DFT-LDA predicts that the rubidium nitride RbN3 [#123] has a volume of 18 Å³/atom. TPSS predicts that the cobalt nickel silicide CoNiSi2 [#25] has a volume of 11 Å³/atom. optB88-vdW gives SnGe4SSe4 [#12] a volume of 24 Å³/atom. DFT (PBE) predicts that cuprite-type Ag2O [#224] has a volume of 19 Å³/atom. In the lab, it shows a volume of 17.50 Å³/atom (diffraction). PET-OMat-S (machine-learned potential) gives ordered Si0.5Sn0.5 [#156] a volume of 28 Å³/atom. PET-OMAD-S (machine-learned potential) predicts that stannite-type Cu2CdSnTe4 (at 1 GPa) has a volume of 29 Å³/atom. SevenNet-l3i5 (machine-learned potential) gives Mg2CdZnO4 [P4/mmm] a volume of 11 Å³/atom. PET-OMat-S (machine-learned potential) predicts that the gadolinium copper oxide Gd2CuO4 [#139] has a volume of 13 Å³/atom. Measurements on it find a volume of 12.85 Å³/atom (diffraction). PET-OMAD-S (machine-learned potential) predicts that SrSiAs [#146] has a volume of 25 Å³/atom. DFT (PBE) predicts that the scandium indium aluminum nitride Sc2InAlN4 [#10] (-1% biaxial strain in the (010) plane) has a volume of 11 Å³/atom. PET-OMat-S (machine-learned potential) gives the iron nickel phosphide Fe3NiP [#221] a volume of 14 Å³/atom. DFT (PBE) predicts that ordered MnS0.5Te0.5 [#11] (-1.6% uniaxial strain along [001]) has a volume of 20 Å³/atom. DFT (PBEsol) gives ordered Ga0.5Al0.5N [#156] (-1% biaxial strain in the (0001) plane) a volume of 11 Å³/atom. GFN1-xTB (tight binding) gives zinc-blende SiC (+0.75% uniaxial strain along [110]) a volume of 11 Å³/atom. As measured, unstrained SiC (F-43m) has a volume of 10.35 Å³/atom (diffraction). DFT (PBE) gives GaCu2Zn intermetallic [#123] a volume of 13 Å³/atom. SevenNet-0+D3(BJ) (machine-learned potential) predicts that the magnesium bismuth titanium oxide MgBi2TiO6 [#148] has a volume of 12 Å³/atom.